First-principles data

At the hybrid DFT (HSE06) level, La2Ni4AlP3 [P-4m2] shows a calculated VBM–CBM gap of 0.00 eV.
According to hybrid DFT (HSE06), Ac2OsO6 [P21/c] has a calculated VBM–CBM gap of 1.53 eV.
At the hybrid DFT (HSE06) level, LiCu2VSe4 [P-42m] shows a calculated VBM–CBM gap of 1.61 eV.
At the hybrid DFT (HSE06) level, CsScVF6 [Imma] shows a calculated VBM–CBM gap of 2.77 eV.
According to hybrid DFT (HSE06), La2MgHfO6 [R-3] has a calculated VBM–CBM gap of 6.27 eV.
According to hybrid DFT (HSE06), SrPdO2 [Cmme] has a calculated VBM–CBM gap of 0.64 eV.
According to hybrid DFT (HSE06), LiZr2(AsO4)3 [R-3c] has a calculated VBM–CBM gap of 5.87 eV.
At the DFT (r2SCAN) level, Ba2Mg(BO3)2 [R-3m] shows a calculated VBM–CBM gap of 5.59 eV.
At the hybrid DFT (HSE06) level, C7H5LaO7S [P-1] shows a calculated VBM–CBM gap of 4.25 eV.
According to hybrid DFT (HSE06), Zn2MnWO6 [R3] has a calculated VBM–CBM gap of 3.13 eV.
According to hybrid DFT (HSE06), Tl3CeSm2S6 [C2/m] (remark: 4f levels left out) has a calculated VBM–CBM gap of 2.31 eV.
According to DFT (r2SCAN), Ca3Ti2O7 [Cmcm] has a calculated VBM–CBM gap of 2.69 eV. When Ca3Ti2O7 (Cmc21) is measured, the band gap is 3.94 eV (single crystal, 300 K, optical absorption).